Simulation summary

Compound	Symmetry	Functional	Shear modulus μ [GPa]	Young's modulus E [GPa]	Poisson ratio	Calculated density [g/cc]	Hydrostatic bulk modulus [GPa]	Elastic anisotropy (universal index)	measured
Bi2 Ga12 O27 Sr6	#146	r2SCAN	39.3	102	0.29	5.33	82.2	0.08	-
Ca3 Ga3 Ge2 Ni1	#189	r2SCAN	47.6	115	0.21	5.01	66.4	0.29	-
Co4 Ge7 Ti4	#139	r2SCAN	103	258	0.25	7.55	172	0.05	-
Au4 Ge1 Mg5	#123	r2SCAN	26.3	71.4	0.36	9.17	83.1	2.1	-
Co1 Ni1 W1	#44	r2SCAN	72.6	200	0.37	13.6	264	20	-
Ru5 Ti4 Zn1	#123	r2SCAN	107	278	0.29	8.91	222	0.22	-
Al1 Cu6 Zn1	#187	r2SCAN	54.7	146	0.34	8.21	151	0.42	-
Hf1 Ir1 Si1	#62	r2SCAN	124	314	0.27	14.1	227	0.09	-
Ba2 Bi2 S1 Y2	#139	r2SCAN+rVV10	22.9	58.8	0.28	6.22	44.8	2.2	-
Ta3NbW4	Pmmm	r2SCAN	73.2	200	0.37	16.9	252	0.18	-
YScNiZn	F-43m	r2SCAN	26.0	70.8	0.36	5.66	84.6	0.39	-
Ba3 O6 Y2	#139	r2SCAN	37.5	98.9	0.32	5.54	90.7	0.67	-
Pd1 Se4 V1	#8	r2SCAN+rVV10	17.0	44.3	0.30	6.14	31.6	4.9	-
Ba2 Bi1 O4	#139	r2SCAN	47.8	123	0.29	7.08	98.0	0.26	-
Ca1 Ge2 Ir4	#136	r2SCAN	76.7	204	0.33	13.7	197	0.98	-
WC-type VN	#187	r2SCAN	279	664	0.19	6.36	355	0.18	VN (B1, Fm-3m): bulk modulus = 268 GPa (film on MgO substrate, may not reflect bulk value); VN (Fm-3m): Poisson's ratio = 0.256 (film, VRH average of measured elastic constants); VN (NaCl type, Fm-3m): shear modulus = 142 GPa; VN (cubic, Fm-3m): Young's modulus = 380 GPa (298 K); VN (rock-salt (B1), Fm-3m): density = 6.13 g/cm³ (theoretical density from lattice constant)